orthorhombic In2TiO5 (space group Pnma), La_Ti center; r2SCAN, against HSE06's band edges; donor energy level below the bottom of the conduction band 2.33 eV; acceptor ionization energy 1.36 eV; trap depth of the deepest defect level, relative to the nearest band edge 1.36 eV
(10-10)-oriented hexagonal ordered Hf0.75Zr0.25N surface (space group P6_3/mmc); DFT-r2SCAN; r2SCAN-calculated oxygen adsorption energy ΔE_O -2.872 eV
SrPbBr2F2 (space group P4mm); DFT-HSE06; E_f -2.48 eV/atom
monoclinic CrSb2 (space group C2/c); DFT-r2SCAN; average volume per atom 25.5 Å³ per atom; vs observed: CrSb2 (Pnnm): volume 22.59 Å³/atom (diffraction)
rhombohedral Sb2Te3 (space group R-3m), (0001) surface; DFT-r2SCAN; E_surf 0.05 J m⁻²
Y5Ni2Bi (space group I4/mcm); r2SCAN+rVV10; bulk elastic modulus 65 GPa
double perovskite Ba2MnMoO6 (space group Fm-3m); r2SCAN+U (on a learned potential's structures, which DFT didn't relax again where its forces were small, with any size correction from that potential's own relaxations); interstitial Cu migration barrier along the lowest-energy path 0.246 eV
CdSiP2 chalcopyrite; DFT-r2SCAN; calculated volume deformation potential a_V of the bandgap 2.45 eV; dE_g/dP -29.5 meV per GPa; calculated direct-gap volume deformation potential a_V 2.45 eV
orthorhombic AgAsS (space group Pnma); DFT-r2SCAN; crystallographic density D_x 5.08 g cm⁻³; decomposition energy ΔE_d (compound minus competing phases) 17 meV per atom; cohesive energy (E_coh) 3.02 eV/atom
tetragonal UNiSb2 (space group P4/nmm); r2SCAN+rVV10; net spin moment 0.00 Bohr magnetons per atom
CaSnSe2 (space group R-3m); DFT-HSE06; calculated E_g 1.45 eV
Li2HfI6 (space group R-3); r2SCAN+D4; crystallographic density D_x 5.06 g cm⁻³; decomposition energy ΔE_d (compound minus competing phases) -20 meV per atom